Computed values

PET-MAD-S 1.6 (machine-learned potential) run on Li2RbSbBr6 (space group R-3, #148), (0001) biaxial strain, ε = -0.8% (remark: without LO-TO splitting) finished: top zone-centre optical mode = 257 1/cm
HSE06 hybrid DFT run on hexagonal FeInO3, under an applied pressure of 9 GPa (remark: not the ground state; without LO-TO splitting) finished: top zone-centre optical mode = 709 1/cm
DFT (PBEsol) run on Ni2LaBaAs2 (space group P-3m1, #164) (remark: without LO-TO splitting) finished: top zone-centre optical mode = 242 1/cm
MACE-MPA-0 (machine-learned potential) run on In3AlTe6 (space group R3) (remark: without LO-TO splitting) finished: top zone-centre optical mode = 183 1/cm
PET-OMat-S (machine-learned potential) run on MgBa4Te5 (space group I4/mmm, #139) (remark: without LO-TO splitting) finished: top zone-centre optical mode = 185 1/cm
HISS run on AlRh2La2Si (space group P4mm, #99) (remark: without LO-TO splitting) finished: top zone-centre optical mode = 337 1/cm
r2SCAN meta-GGA run on ordered Zn0.4Cd0.6S0.2Se0.8 (space group Imm2, #44), +1.5% (001) biaxial strain, out-of-plane dimension fixed (remark: without LO-TO splitting) finished: top zone-centre optical mode = 272 1/cm
HSE06 hybrid DFT run on La3CoSb (space group Pm-3m) (remark: without LO-TO splitting) finished: top zone-centre optical mode = 132 1/cm
MACE-MPA-0 (machine-learned potential) run on AlPd2TiSr (space group I-4m2, #119) (remark: without LO-TO splitting) finished: top zone-centre optical mode = 256 1/cm
SevenNet-l3i5 (machine-learned potential) run on NiPtCo2Cu2 (space group P4/mmm, #123), +1% (001) biaxial strain, out-of-plane dimension fixed (remark: without LO-TO splitting) finished: top zone-centre optical mode = 288 1/cm
HISS run on AlCuNiIr (space group F-43m, #216) (remark: without LO-TO splitting) finished: top zone-centre optical mode = 325 1/cm
HISS+SOC run on SnIn2BeAs2P2 (space group C2, #5), under an applied pressure of 3 GPa (remark: without LO-TO splitting) finished: top zone-centre optical mode = 575 1/cm
DFT (PBEsol) run on GaNiAs (space group F-43m, #216) (remark: without LO-TO splitting) finished: top zone-centre optical mode = 200 1/cm
PET-OMAD-S (machine-learned potential) run on TlSe-type InGaTe2 (space group I4/mcm) (remark: without LO-TO splitting) finished: top zone-centre optical mode = 212 1/cm
PET-OMat-S (machine-learned potential) run on ordered Mg0.25Cd0.75S0.5Se0.5 (space group R3m, #160), (0001) biaxial strain, ε = -1% (remark: without LO-TO splitting) finished: top zone-centre optical mode = 286 1/cm
MACE-MPA-0 (machine-learned potential) run on TlNa2PBr6 (space group R-3, #148) (remark: without LO-TO splitting) finished: top zone-centre optical mode = 260 1/cm
r2SCAN+D3(BJ) run on CH2ClF (space group P21, #4), under an applied pressure of 4 GPa (remark: without LO-TO splitting) finished: top zone-centre optical mode = 3249 1/cm
r2SCAN meta-GGA run on La2O2Se (space group P-3m1, #164), under an applied pressure of 1 GPa (remark: without LO-TO splitting) finished: top zone-centre optical mode = 394 1/cm
MACE-MPA-0 (machine-learned potential) run on TiCrNaS4 (space group Cm, #8), under an applied pressure of 5 GPa (remark: without LO-TO splitting) finished: top zone-centre optical mode = 378 1/cm
DFT (PBEsol) run on Si4C3Ge (space group I-42m) (remark: without LO-TO splitting) finished: top zone-centre optical mode = 736 1/cm
MACE-MPA-0 (machine-learned potential) run on InCoMn2 (space group P4mm, #99) (remark: without LO-TO splitting) finished: top zone-centre optical mode = 176 1/cm
r2SCAN+D3(BJ) run on Al2Te5 (space group Cmc21, #36), +2% (001) biaxial strain, out-of-plane dimension fixed (remark: without LO-TO splitting) finished: top zone-centre optical mode = 382 1/cm
PET-MAD-S 1.6 (machine-learned potential) run on V2Al (space group Cmcm), +3% biaxial strain in the (010) plane, other dimensions held (remark: without LO-TO splitting) finished: top zone-centre optical mode = 363 1/cm
DFT (PBEsol) run on ZnP2 (space group I4122, #98) (remark: without LO-TO splitting) finished: top zone-centre optical mode = 466 1/cm
HSE06 hybrid DFT run on AlCdInSc (space group Pmmm, #47) (remark: without LO-TO splitting) finished: top zone-centre optical mode = 252 1/cm
rVV10 run on ordered BeCl1.5I0.5 (space group Cm, #8) (remark: without LO-TO splitting) finished: top zone-centre optical mode = 632 1/cm
PET-OMAD-S (machine-learned potential) run on MgSiO3 (space group R32) (remark: without LO-TO splitting) finished: top zone-centre optical mode = 815 1/cm [lab value: MgSiO3 (R-3): highest zone-centre phonon 802 cm⁻¹ (powder, 293 K, Raman spectroscopy)]
DFT (PBEsol) run on Pd2Cl5F3 (space group Cm, #8) (remark: without LO-TO splitting) finished: top zone-centre optical mode = 607 1/cm
r2SCAN meta-GGA run on AgSrSi3 (space group I4mm, #107), (110) biaxial strain, ε = +2.4% (remark: without LO-TO splitting) finished: top zone-centre optical mode = 341 1/cm
DFT-LDA run on CaAs2O6 (space group C2/m, #12) (remark: without LO-TO splitting) finished: top zone-centre optical mode = 938 1/cm
DFT-LDA run on Hf3Se2 (space group I4/mmm, #139) (remark: without LO-TO splitting) finished: top zone-centre optical mode = 203 1/cm
vdW-DF-cx run on SnAu2Zn (space group Fm-3m, #225) (remark: without LO-TO splitting) finished: top zone-centre optical mode = 117 1/cm